DFT results

formula & symmetry & case & functional & remark & volume [Å³ per atom] & expt. \\
\hline
KS8 & I-4m2 & - & DFT (LDA) & - & 25.6 & - \\
chalcopyrite AIS & - & - & DFT-HSE06 & - & 24.8 & volume 24.16 Å³/atom (diffraction) \\
CaIn$_2$Ga$_2$ & #164 & - & OFR2 & - & 24.6 & - \\
Zr$_3$Pd$_4$As$_4$ & #121 & - & MS1 & - & 20.1 & - \\
Ga4SbAs3 & P-43m & - & DFT-HSE06 & - & 24.3 & - \\
AlBP$_2$ & #160 & - & DFT (LDA) & - & 15.5 & - \\
Au$_4$Ge$_4$BiSb$_3$ & #156 & - & PET-OMat-S (machine-learned potential) & doubtful: it relaxed to a cell whose proportions differ from the given one's by over 8% & 23.3 & - \\
CsAsN2 & Fd-3m & - & DFT-r2SCAN & doubtful: two programs disagree under PBEsol & 16.7 & - \\
TiNbB$_2$ & #6 & - & MS-PBEl & - & 11.0 & - \\
ordered PtSe$_{0.5}$S$_{0.5}$ & #69 & - & DFT-r2SCAN & - & 20.1 & - \\
KScSe$_2$ & #160 & - & MACE-MPA-0+D3(BJ) (machine-learned potential) & - & 25.6 & - \\
half-Heusler ZrRhSb & - & - & DFT-PBEsol & - & 20.4 & - \\
Ti2Ru3RhAl2 & P4/mmm & - & DFT-PBEsol & - & 13.7 & - \\
V$_4$SnN$_2$O & #187 & - & DFT-r2SCAN & - & 11.1 & - \\
ordered Cu$_3$In$_{0.5}$Al$_{0.5}$ & #187 & - & rMS-RPBEl & - & 13.0 & - \\
GaAl2N3 & Imm2 & -0.75% uniaxial strain along [001] & DFT-PBEsol & - & 10.7 & - \\
AgCuIn$_2$SeS$_3$ & #1 & - & DFT-PBEsol & - & 23.0 & - \\
cubic ReO3 & Pm-3m & +1.5% uniaxial strain along [111] & MS-B86bl & - & 13.6 & unstrained ReO3 (Pm-3m): volume 13.02 Å³/atom (diffraction) \\
AgTaWMo & #35 & - & r2SCAN+SOC & - & 16.6 & - \\
CuGa$_3$As$_2$Te$_2$ & #115 & ε$_{biax}$ = -0.5% in the (110) plane & DFT-r2SCAN & - & 24.8 & - \\
RhCuAl$_2$ & #186 & - & DFT-PBEsol & - & 14.2 & - \\
B2 AlRu & Pm-3m & - & PET-OMAD-S (machine-learned potential) & - & 13.2 & volume 13.39 Å³/atom (diffraction) \\
dihafnium silicide & #140 & ε$_{biax}$ = -1.2% in the (001) plane & DFT-r2SCAN & - & 18.2 & - \\
LuMn2Sb2 & P-3m1 & - & DFT-PBEsol & doubtful & 22.1 & - \\